First-principles data

Q: What does HSE06+D3 give for Zn2Mo3O8 in P63mc?
A: The volume is 10.7 Å³ per atom.
Experiment gives it a volume of 10.94 Å³/atom (diffraction).